[DFT (LDA)] Cu2ZnO3 (P-3m1) (remark: doubtful: it includes the strain energy of another functional's geometry): heat of formation = -0.90 eV/atom
[PBEsol+DMFT] Mn6Te5S (R3), uniaxial strain ε = +0.8% along [11-20]: largest long-lived d-shell local moment in the paramagnetic state = 4.778 μB, highest instantaneous on-site magnetic moment of the d electrons = 4.801 μB
[DFT-PBEsol] Ga3AlNAs3 (P3m1): Debye temperature from elastic wave velocities = 315.6 K
[DFT-PBEsol] Sc5NiAg4 (P4/mmm): B_0 = 97 GPa
[B1WC] brownmillerite Ba2In2O5: theoretical E_g = 2.09 eV [measured: optical gap 2.94 eV (at an unstated temperature, by diffuse reflectance spectroscopy, on a polycrystal)]
[DFT-PBEsol] ScInAl2N4 (P4/mmm): V/N = 10.4 Å³ per atom
[SevenNet-l3i5 (machine-learned potential)] CoFeAl (I4mm) (remark: doubtful: it relaxed to a cell whose proportions differ from the given one's by over 8%): C44 = 97.83 GPa, ν (Hill average) = 0.390
[rev-vdW-DF2] anatase TiO2 (I41/amd), (001)-plane biaxial strain: +2%, cell clamped out of plane: theoretical E_g = 2.01 eV [measured: unstrained TiO2 (anatase, I41/amd): band gap 3.2 eV (bulk value)]
[PET-OMAD-S (machine-learned potential)] AgBC4N4 (P-43m): V/N = 18.4 Å³ per atom
[DFT (r2SCAN)] Ga6AlAsSb6 (R3m), -1% isotropic strain within the (0001) plane: lattice constant a = 4.258 Å, c-axis length = 74.02 Å, crystal density = 5.362 g/cm^3, mean nearest-neighbor separation = 2.598 Å, shortest As–X distance (X in the first shell) = 2.460 Å, distance from As to its farthest first-shell neighbor = 2.564 Å
[DFT (r2SCAN)] TiWNiAl5 (P2), -1.5% uniaxial strain along [010]: theoretical E_g = 0.00 eV
[hybrid DFT (HSE06)] Ca2In (Cmc21) (remark: doubtful: it includes the strain energy of another functional's geometry): energy per atom referenced to the P-62m structure = 111.7 meV per atom